Calculated properties

According to an optimally tuned hybrid (PBE-based), ordered Rb0.2Li0.8F [I4_1/amd] has a tuned percentage of short-range HF exchange of 45.3 % and a spread of the Wannier function used for tuning of 1.02 Å². According to r2SCAN, HgSr2S3 [C2/m] has a formation energy from the elements of -1.70 eV per atom. At the PBE linear response level, CoFe3Sc2 [R-3m] (transition: Curie) shows a paramagnetic Curie temperature θ_p from linear-response theory of 1193 K, a magnon band width W_mag (linear-response method) of 807 meV and a spin-wave stiffness D from linear response of 685 meV Å². According to r2SCAN, orthorhombic NiGe [Pnma] (no spin) has a shear modulus G of 71 GPa and a modulus of elasticity of 184 GPa. As measured, TiOCl (Pmmn) has a band gap of 2.0 eV (orthorhombic FeOCl type, optical spectroscopy). At the r²SCAN+U+V (U and V by linear response) level, TiOCl [Pmmn] (element: Ti) shows a fundamental gap from Hubbard-corrected r2SCAN (r2SCAN+U+V) of 3.79 eV. At the PBE level, SrZnPH [P4/nmm] shows a formation energy from the elements of -0.66 eV per atom. In experiments on AgTe3 (phase not stated), the band gap is 0 eV (a metal, no gap). At the HSEsol level, AgTe3 [Im-3m] shows a computed E_gap of 0.00 eV. In the lab, MnF3 (C2/c) shows a formation enthalpy of -261 kcal/mol (298.15 K). At the PBE+U level, manganese trifluoride [C2/m] shows a formation energy from the elements of -2.69 eV per atom. Experimentally, BeSO4 (tetragonal, I-4) has a formation enthalpy of -1205 kJ/mol. According to r2SCAN, beryllium sulphate [P3_121] has a formation energy from the elements of -1.97 eV per atom. At the r2SCAN level, AgMg5 [P-6m2] shows a volumetric mass density of 3.00 g cm⁻³, a decomposition energy (negative if stable) of 58 meV atom⁻¹, a cohesion energy of 1.94 eV per atom and an electronic density of states at the Fermi level N(E_F) of 0.26 per eV per atom. At the r²SCAN+rVV10 level, Hf2CO2 [R-3m] shows a volume of 13.2 Å^3/atom. At the PBE level, CrLiTeS [I4_1md] shows a volume of 19.1 Å^3/atom.